PBE0 run on bixbyite In2O3 (space group Ia-3), C on O's site next to Si on In's site (remark: the host may rearrange around C_O–Si_In(+7); C_O–Si_In(+7) may not be converged; C_O–Si_In(+5) has rearranged away from the named sites; C_O–Si_In(+5) may not be converged) finished: transition level above valence band (+7/+5) = 1.26 eV
r2SCAN run on orthorhombic calcium difluoride, self-trapped hole (STH) finished: trapping energy = 1.85 eV, level above valence band = 4.70 eV, distortion energy = 2.85 eV, hopping barrier = 0.49 eV
HSE06 run on rock-salt SrSe (space group Fm-3m), (210) surface, ending in half a plane of SrSe over SrSe, from the bulk band edges finished: electron affinity = 2.05 eV [experimental value: SrSe (Fm-3m): electron affinity 1.77 eV (temperature dependence of conductivity and thermionic emission)]
HSE06 run on Ge3SeS2 (space group P21/m), (001) surface, ending in Se over Ge, from the bulk band edges finished: electron affinity = 4.16 eV
r²SCAN+rVV10 run on AgGaTeS (space group Cc), (010) surface, ending in GaS over Te finished: tensile surface stress averaged over directions = 0.6 N/m
r2SCAN run on rock-salt VN (space group Fm-3m), dilute Bi solute (remark: it replaces V) finished: heat of solution at saturation = 6.77 eV, change of volume = 15.7 Å³ per solute atom
DD-RSH-CAM run on tetragonal ordered Mg0.75Cd0.25Te (space group P-4m2), vacancy on the Te sublattice (V_{Te}), Wyckoff position 2g (0, 0.5, 0.63) finished: transition level above valence band (+2/0) = 1.67 eV, transition level below conduction band (+2/0) = 1.73 eV, transition level above valence band (0/-1) = 2.98 eV, transition level below conduction band (0/-1) = 0.41 eV, transition level above valence band (-1/-2) = 3.12 eV, transition level below conduction band (-1/-2) = 0.28 eV
r²SCAN with HSE06 band edges run on TiSiO4 (space group F-43m), Al on Si's site (remark: further charges may be stable) finished: zero phonon line (electron capture at charge 0) = 4.10 eV, relaxation energy (electron capture at charge 0) = 1.07 eV, mean phonon energy (electron capture at charge 0) = 90 meV, lower bound on the Huang Rhys factor (electron capture at charge 0) = 11.9, classical barrier to nonradiative capture (electron capture at charge 0) = 2.13 eV, emission peak if radiative (electron capture at charge 0) = 3.03 eV
r2SCAN run on LuCu5 (space group F-43m), (110) surface, ending in LuCu3 over 2 Cu finished: work function = 3.51 eV
r2SCAN run on orthorhombic ordered Sc3.5Ga1.5N (space group Cmmm), (110) facet, outermost layer Sc, subsurface ScN, Sc and ScN finished: work function = 3.13 eV
r2SCAN run on rhombohedral Fe6ScGe4 (space group R-3m), neutral vacancy on the Sc sublattice (V_{Sc}), Sc-rich growth conditions finished: formation energy = 2.44 eV
CCSD(T) embedded in RPA+ run on zircon-type ZrSiO4, Ni_{i} migration, +2 charge state, unpaired electrons: 2 (remark: this method missed its lab check) finished: migration barrier (along [0 0 1]) = 0.77 eV
HSE06 run on corundum aluminum(III) oxide (space group R-3c), vacancy-mediated N diffusion on the O sublattice, -1 charge state (remark: At the highest saddle the closed shell isn't the lowest electronic state) finished: migration barrier (in all three dimensions) = 5.21 eV, top of the highest hop in which the guest moves = 4.64 eV
HSE06 run on anti-Ruddlesden-Popper Ca4Sb2O, Li incorporated on the Ca sublattice (Li_{Ca}), direct coordinates 0 0.5 0, Wyckoff symbol 4c finished: transition level above valence band (0/-1) = 0.01 eV, transition level below conduction band (0/-1) = 1.53 eV
r2SCAN run on triclinic Ti5Pb5O14 (space group P1) finished: volume = 14.0 Å³ per atom
r²SCAN with HSE06 band edges run on orthorhombic PtP2O6 (space group Pmna), N incorporated on the O sublattice (N_{O}), Wyckoff position 4g (0.25, 0.35, 0.25) (remark: further charges may be stable) finished: transition level above valence band (0/-1) = 1.35 eV, transition level below conduction band (0/-1) = 3.04 eV